First-principles data

With HSE06@PBE, we obtain for CSi$_{3}$O$_{8}$ [Cmmm, #65] a calculated smallest valence-to-conduction band gap at the same k-point of 4.146 eV.
With optB88-vdW, we obtain for Fe2IrPtNi4 [Pmm2] (remark: doubtful: it includes the strain energy of another functional's geometry) a ΔH$_{f}$ of -0.1 eV per atom.
With r²SCAN+rVV10, we obtain for ScIn2Bi2As [P-6m2] a calculated VBM–CBM gap of 0.0 eV.
With LDA, we obtain for Pb2SnNbO6 [P4/mmm] a volume per atom of 13 Å3/atom.
When CuInS2 (I-42d) is measured, the formation enthalpy is -222 kJ/mol (give or take 0.034, from 902 to 1,110 K, by Knudsen-cell mass spectrometry). With PBE, we obtain for chalcopyrite copper indium sulfide [I$\bar{4}$2d, #122] (remark: doubtful: it includes the strain energy of another functional's geometry) a ΔH$_{f}$ of -0.5 eV per atom.
Calculations on InGa3Se2S2 [P3m1] (+3% biaxial strain in the (0001) plane) with PBE+D3(BJ) yield an out-of-plane strain ε$_{⊥}$ for the (0001) orientation of -1.842 %.
Experiment gives Li2AgGe (R-3m) at ambient pressure a volume of 15.20 Å³/atom (150 K, diffraction). With PBE, we obtain for Li2AgGe [R-3m] (at 6 GPa) a volume per atom of 14 Å3/atom.
With vdW-DF, we obtain for ordered Sn$_{0.5}$Si$_{0.5}$O$_{2}$ [Cmmm, #65] a volume per atom of 11 Å3/atom.
Calculations on NbTaCN [R3m, #160] (ε$_{biax}$ = +1% in the (10$\bar{1}$0) plane) with PBEsol yield a calculated VBM–CBM gap of 0.0 eV.
Measurements on unstrained C (diamond, Fd-3m) find a hole mass of 1.1 m_e (300 K). Calculations on C [Fd-3m] (-1% biaxial strain in the (001) plane) with PBE yield a m$_{h}$* (harmonic average over directions) of 0.341 m₀, a strain energy of 4.496 meV/atom and a direction-averaged in-plane stress σ$_{ip}$ (positive for tension) of -11.91 GPa.
Calculations on ZrCe$_{3}$O$_{8}$ [P4/mmm, #123] with PBE+U yield a C33 of 380.1 GPa, a C44 of 43.11 GPa, a Poisson's ratio ν$_{H}$ in the Hill approximation of 0.331, a longitudinal sound velocity v$_{l}$ (polycrystalline) of 6.591 km/s, an aggregate shear-wave velocity V$_{S}$ of 3.311 km/s and a Debye temperature from elastic wave velocities of 468.2 K.
Calculations on ordered Sr$_{0.5}$Ca$_{0.5}$CuO$_{2}$ [P4/mmm, #123] (ε$_{biax}$ = +0.5% in the (001) plane) with PBEsol (remark: doubtful) yield an out-of-plane strain ε$_{⊥}$ for the (001) orientation of -0.312 %.
With PBE, we obtain for Ga$_{2}$Pd$_{4}$Co [Pnma, #62] a volume per atom of 15 Å3/atom.
With r²SCAN+SOC, we obtain for IrSn4 [Ccce] (+0.75% biaxial strain in the (001) plane) a density of states within about 0.2 eV of the Fermi energy of 0.365 states/eV per atom.
With r2SCAN, we obtain for ordered Cd$_{0.75}$Zn$_{0.25}$S$_{0.75}$Se$_{0.25}$ [Pm, #6] a conduction-band effective mass of 0.15 m₀.
Calculations on ordered W$_{0.5}$Mo$_{0.5}$SSe [P$\bar{6}$m2, #187] (ε$_{biax}$ = +0.5% in the (0001) plane) with PBE+D3(BJ) yield a strain energy of 0.731 meV/atom and a direction-averaged in-plane stress σ$_{ip}$ (positive for tension) of 1.262 GPa.
Calculations on ordered MoS$_{0.5}$Se$_{1.5}$ [P$\bar{3}$m1, #164] with r²SCAN+D3(BJ) yield a m$_{h}$* (harmonic average over directions) of 0.998 m₀.
As measured, PbTe (phase not stated) has a band gap of 0.31 eV (298 K, direct, at L point). With PBEsol, we obtain for zincblende lead telluride a calculated VBM–CBM gap of 0.4 eV.
With PBE, we obtain for ordered Cs$_{0.75}$Rb$_{0.25}$Cl [Cmmm, #65] (-1% axial strain in the [010] direction) a distance from chlorine to the furthest atom in its first coordination sphere of 4.268 Å and an average transverse strain of 0.148 %.
Calculations on ordered Li$_{3}$Cd$_{0.5}$Zn$_{0.5}$ [R$\bar{3}$m, #166] (ε$_{biax}$ = -3.6% in the (0001) plane) with TPSS yield a density of states within about 0.2 eV of the Fermi energy of 0.416 states/eV per atom, a strain energy of 9.205 meV/atom and a direction-averaged in-plane stress σ$_{ip}$ (positive for tension) of -2.082 GPa.
Calculations on TaCrS$_{4}$ [Cmmm, #65] (-1.5% axial strain in the [010] direction) with PBE yield a density of states within about 0.2 eV of the Fermi energy of 0.381 states/eV per atom, a spin polarization near E$_{F}$ of 46.84 % and a largest on-site spin moment of 2.542 μB.
Calculations on TaLi$_{2}$PO$_{6}$ [R3, #146] with PBEsol (remark: without LO-TO splitting) yield a highest phonon wavenumber at q = 0 (without LO–TO splitting) of 932 cm-1.
With RPBE, we obtain for ordered Sc$_{0.5}$Al$_{0.5}$N [Pna2$_{1}$, #33] a ΔH$_{f}$ of -1.5 eV per atom.
Measurements on HfO2 (phase not stated) find a Poisson's ratio of 0.2. Calculations on rutile HfO2 [P42/mnm] with CHGNet 0.3.0 (machine-learned potential) yield a C44 of 81.27 GPa and a Poisson's ratio ν$_{H}$ in the Hill approximation of 0.327.